Calculated properties

## Al2Ge2O7 in No. 15, compare: mixture
RPBE results
volume calculated with the RPBE functional: 12.27 Å3/atom
formation energy computed using the RPBE functional: -2.073 eV atom⁻¹
experiment: volume = 11.39 Å³/atom (diffraction)